As measured, W2C (orthorhombic, Pbcn) has a band gap of 0 eV (metallic, no gap). We ran AM05 on anti-CdI2-type tungsten hemicarbide and found that its calculated bandgap energy is 0.0 eV.
When InAlAs2 (P3m1) (+3.6% uniaxial strain along [0001]) is calculated with optB88-vdW, the calculated bandgap energy is 0.2 eV.
In the lab, InAs (wurtzite, P63mc) shows a band gap of 0.44 eV (nanostructure, 300 K, polarized photocurrent spectroscopy). We ran HSE06 on 2H-indium monoarsenide and found that its calculated bandgap energy is 0.2 eV.
In the lab, Mg0.4Zn0.6O (alloy, wurtzite, P63mc) shows an optical gap of 4.35 eV (film, 298 K, direct-gap plot, excitonic edge, barrier layer, optical transmittance). When orthorhombic ordered Mg0.4Zn0.6O (Imm2) is calculated with RPBE, the calculated bandgap energy is 1.6 eV.
When tetragonal ordered Hf0.5Zr0.5O2 (P-4m2) is calculated with PBE, the calculated bandgap energy is 4.3 eV.
When AuSb4 (C2/c) is calculated with LDA, the calculated bandgap energy is 0.0 eV.
We ran PBE on orthorhombic WCr3O8 (Cmmm) (biaxially strained by +1.6% in the (001) plane) and found that its calculated bandgap energy is 0.0 eV.
In experiments on GeTe (R3m) at ambient pressure, the optical gap is 0.8 eV (crystalline, approximate absorption edge, probably Burstein-shifted above the true gap). When rhombohedral germanium(II) telluride (pressurized to 1 GPa) is calculated with HSE06, the calculated bandgap energy is 0.8 eV.
Experimentally, Tl (P63/mmc) at ambient pressure has a band gap of 0 eV (a metal, no gap). We ran PBEsol on Tl (P63/mmc) (at 3 GPa) and found that its calculated bandgap energy is 0.0 eV.
As measured, CaTiO3 (Pnma) has a band gap of 3.24 eV (powder, diffuse reflectance). When cubic calcium titanium trioxide is calculated with HSE06, the calculated bandgap energy is 3.3 eV.
We ran HSEsol on rhombohedral ordered Ge0.9Si0.1 (R3m) (remark: doubtful: the step to a band edge, which was taken from another method's bands, may not hold here) and found that its calculated bandgap energy is 0.8 eV.
We ran HSE06@PBE on orthorhombic ordered In0.5Ga0.5S (I222) and found that its calculated bandgap energy is 0.7 eV.
When orthorhombic ordered Sn0.125Si0.875 (Amm2) is calculated with GW (G₀W₀@PBEsol), the calculated bandgap energy is 0.6 eV.
We ran rSCAN on NaLaVO4 (I4mm) (no spin) and found that its calculated bandgap energy is 0.0 eV.
Experimentally, Ba0.5Sr0.5TiO3 (alloy, Pm-3m) has an optical gap of 3.96 eV (film). We ran PBE on BaSrTi2O6 (P4/mmm) and found that its calculated bandgap energy is 1.9 eV.
We ran GLLB-SC on AuAlCl4 (C2/m) (at 3 GPa) and found that its calculated bandgap energy is 3.0 eV.
When monoclinic Ga3LuO6 (Cm) is calculated with PBE+D3, the calculated bandgap energy is 2.1 eV.
As measured, HfSe2 (P-3m1) has a band gap of 1.13 eV (1T octahedral layered). When 1T-hafnium(IV) selenide is calculated with HSE06, the calculated bandgap energy is 0.9 eV.
When MoNb2N3 (P4/mmm) is calculated with revPBE, the calculated bandgap energy is 0.0 eV.
We ran SCAN on trigonal HfMoS2Te2 (P3m1) (biaxially strained by +0.8% in the (0001) plane) and found that its calculated bandgap energy is 0.0 eV.
We ran PBEsol on trigonal ordered Sc0.5In0.5N (P3m1) and found that its calculated bandgap energy is 1.5 eV.
Experiment gives SrHfO3 (cubic perovskite, Pm-3m) a band gap of 6.1 eV. When tetragonal strontium hafnium oxide (P4/mbm) is calculated with PBE0@PBE, the calculated bandgap energy is 6.2 eV.
When InGaAl2O6 (R3) is calculated with r2SCAN, the calculated bandgap energy is 3.6 eV.
We ran PBE on monoclinic In3NPAs (Cm) (under uniaxial strain of +0.8% in the [001] direction) and found that its calculated bandgap energy is 0.0 eV.
We ran PBE on monoclinic ordered Ga1.5Al1.5AsN2 (Cm) and found that its calculated bandgap energy is 1.8 eV.
We ran PBE on Mg2STe (P3m1) and found that its calculated bandgap energy is 1.5 eV.
We ran LDA on tetragonal RuNiCu3 (I4mm) (-2.4% (110) biaxial strain, out-of-plane dimension fixed) and found that its calculated bandgap energy is 0.0 eV.
When CoNi3Si8 (C2/m) is calculated with MS2, the calculated bandgap energy is 0.0 eV.
We ran HSE06@PBE on trigonal ordered Na1.5Li1.5Sb (P3m1) and found that its calculated bandgap energy is 1.5 eV.
We ran r2SCAN on monoclinic CrTiCO (Cm) (lattice parameters set to CrTiCN values) and found that its calculated bandgap energy is 0.0 eV.
As measured, unstrained Si3N4 (amorphous) has a band gap of 5.0 eV (stoichiometric). When beta-trisilicon tetranitride (P6_3/m) (biaxially strained by -0.8% in the (0001) plane) is calculated with HSE06@PBE, the calculated bandgap energy is 5.6 eV.
We ran TPSS on In2CTe (R3m) (-0.75% uniaxial strain along [0001]) and found that its calculated bandgap energy is 0.0 eV.